We ran r2SCAN on CaAl4O7 in C2/c and found that its ε(0) is 9. Measurements on it find a static permittivity of 8.45 (powder, microwave dielectric measurement).